Crystal; Space group; System; Functional; Remark; Cell volume per atom [Å³ per atom]; experiment
rhombohedral Nb3W3Ga2; #155; (11-20) plane strained biaxially by +1%; r2SCAN; -; 16.4; -
cubic WMo15; #221; -; vdW-DF3-opt2; -; 15.6; -
Bi2O2S; Pnnm; at 6 GPa; PBEsol; -; 16.4; -
Zr5IrGa2; I4/mmm; -; r2SCAN; -; 19.2; -
trigonal Ba3Nb2TiO9; #164; at p = 10 GPa; r2SCAN; -; 12.8; -
orthorhombic In2B2As3Sb; #42; at p = 2 GPa; OFR2; -; 20.9; -
tetragonal Y5CoAg4; #123; -; PET-OMat-S (machine-learned potential); -; 23.1; -
LaFe4Al8; I4/mmm; no spin; PBEsol; -; 14.5; -
monoclinic Ge10SiC; #8; at p = 1 GPa; HSE06; -; 20.3; -
tetragonal Ba2Zn7Cd; #115; uniaxial [110] strain of -2%; PBEsol; -; 21.8; -
tetragonal Pb4Zr3O10; #139; -; r2SCAN; -; 14.9; -
triclinic C5H6N2O5; #2; -; HSE06+D3(BJ); -; 9.5; volume 9.51 Å³/atom (298 K, diffraction)
hexagonal UZnGa; #194; -; PBEsol; -; 17.6; -
orthorhombic AgC4N3; #46; -; MACE-MPA-0+D3(BJ) (machine-learned potential); doubtful: it relaxed to a cell whose proportions differ from the given one's by over 8%; 15.0; -
Co4Ni3Cu; P2/m; -2% uniaxial strain along [010]; EAM (force field); -; 11.0; -
Hf4Pt2In5; P2/m; -; PET-OMAD-S (machine-learned potential); -; 20.5; -